Simulation summary

Measurements on InF3 (R-3c) find a band gap of 8.2 eV.
Q: What does r²SCAN give for indium fluoride (InF3) (No. 167)?
A: The calculated band gap is 5.1 eV.

Q: What does r2SCAN+rVV10 give for a (101)-oriented Ge4Y2Zr3 surface (No. 62)?
A: The E_surf is 1.7 J/m2.

Q: What does r2SCAN+rVV10 give for In2O6SnZn (No. 146)?
A: The shear modulus is 64 GPa and the Young's modulus (Y) is 171 GPa.

Task: estimate the r²SCAN result for MgNi6Ga6 (Immm).
Answer: shear modulus 67 GPa and Young's modulus (Y) 174 GPa

Q: What does r2SCAN+rVV10 give for C15 Au2Bi?
A: The net magnetic moment μ is 0.0 Bohr magnetons per atom.

Q: What does r²SCAN give for a (100)-oriented Ge2Mg6Si surface (No. 71) (remark: on (100), next to Mg and Si)?
A: The dissociative adsorption barrier of gas-phase H2 (r2SCAN) is 0.59 eV, the H2 dissociation TS energy (r2SCAN) is 0.59 eV and the E_ads(dissociated H2, adjacent fragments, r2SCAN) is -0.45 eV.

Task: estimate the r²SCAN result for Al4Am2CoGe2 (No. 139).
Answer: theoretical density 7.77 g/cm3, energy relative to competing phases -34 meV atom⁻¹, cohesive energy per atom 4.06 eV per atom and density of states at the Fermi level 0.52 per eV per atom

Task: estimate the r²SCAN result for a (010)-oriented Mg2PtSm surface (No. 63).
Answer: E_vac − E_F 2.8 eV

Task: estimate the PBEsol result for RbY3Pt8 (R3m).
Answer: formation enthalpy -0.8 eV per atom

Q: What does r²SCAN give for Fe_i in akimotoite (magnesium metasilicate) (No. 148)?
A: The E_bind (single Fe interstitial) is -7.80 eV, the ΔV on adding one Fe atom is 15.3 Å3 and the change in total cell magnetisation on addition of one iron atom is 2 μ_B.

Task: estimate the r²SCAN result for a (10-10)-oriented AlRh2Si2 surface (No. 164).
Answer: E_vac − E_F 4.2 eV

Task: estimate the r²SCAN result for In6IrO12 (No. 148).
Answer: net magnetic moment μ 0.0 Bohr magnetons per atom

Task: estimate the r2SCAN+rVV10 result for the (10-2) surface of Hf3C2O (C2/m).
Answer: E_vac − E_F 2.6 eV

Q: What does r²SCAN give for B_i in La4Ni3Rh (No. 25)?
A: The E_bind (single B interstitial) is -0.35 eV, the ΔV on adding one B atom is 12.5 Å3 and the change in total cell magnetisation on addition of one boron atom is 0.00 μ_B.

Q: What does r2SCAN, against HSE06's band edges give for Ge on V's site in scheelite-type ScVO4 (I41/a)?
A: The defect acceptor level above the valence band edge is 0.81 eV and the min(E_T − E_V, E_C − E_T) for the deepest defect level is 0.81 eV.

Task: estimate the r2SCAN+rVV10 result for CuGeAsSe (R3m).
Answer: net magnetic moment μ 0.0 Bohr magnetons per atom

Q: What does r²SCAN give for the (001) surface of Na2Zn3 (Immm)?
A: The E_surf is 0.3 J/m2.

Task: estimate the r2SCAN+rVV10 result for a (100)-oriented Hg3I4In surface (No. 63).
Answer: E_surf 0.2 J/m2

When CuGaSe2 (I-42d) is measured, the band gap is 1.68 eV (bulk) and the band gap is 1.65 eV (optical absorption).
Task: estimate the HSE06 result for chalcopyrite copper gallium diselenide.
Answer: calculated smallest valence-to-conduction band separation at the same k-point 1.41 eV and calculated SOC-corrected band gap 1.34 eV

Q: What does r²SCAN give for Ta2BS (P63/mmc)?
A: The net magnetic moment μ is 0.0 Bohr magnetons per atom.

Task: estimate the r²SCAN result for a (103)-oriented CaPt4Si4Y surface (No. 99).
Answer: E_surf 1.3 J/m2

Q: What does r2SCAN+U give for O8SrV4 (No. 12)?
A: The surface oxygen vacancy formation energy is 4.46 eV.

Task: estimate the HSE06 result for HgCdSbCl (Pmma).
Answer: calculated band gap 1.5 eV

Task: estimate the r2SCAN+rVV10 result for W2NCl9 (P21/c).
Answer: formation enthalpy -1.1 eV per atom

Task: estimate the r2SCAN+rVV10 result for HoClF2 (Pnma).
Answer: theoretical density 6.89 g/cm3 and energy relative to competing phases 62 meV atom⁻¹

Task: estimate the r²SCAN result for Ge2IrLa2 (No. 12).
Answer: atomic volume 24 Å^3/atom

Task: estimate the r²SCAN result for Mn12P7Th2 (No. 174).
Answer: atomic volume 15 Å^3/atom

Q: What does HSEsol give for Mg8Hg16Cd7GeS32 (I-42m)?
A: The calculated SOC-corrected band gap is 0.96 eV, the theoretical density is 5.66 g/cm3 and the energy relative to competing phases is 40 meV atom⁻¹.

Q: What does PBEsol give for Fe64NiSi63 (Pm-3m)?
A: The theoretical density is 6.89 g/cm3, the energy relative to competing phases is 9 meV atom⁻¹ and the density of states at the Fermi level is 0.19 per eV per atom.

Q: What does r²SCAN give for a (201)-oriented BiInTi6 surface (No. 200)?
A: The E_surf is 1.6 J/m2.

Q: What does r²SCAN give for Ag2BInSe4 (No. 82)?
A: The atomic volume is 23 Å^3/atom.

When SrBi2Ta2O9 (Cmc21) is measured, the band gap is 3.94 eV (photoconductivity).
Task: estimate the HSE06 result for strontium bismuth tantalate (SrBi2Ta2O9) (No. 139).
Answer: calculated smallest valence-to-conduction band separation at the same k-point 4.18 eV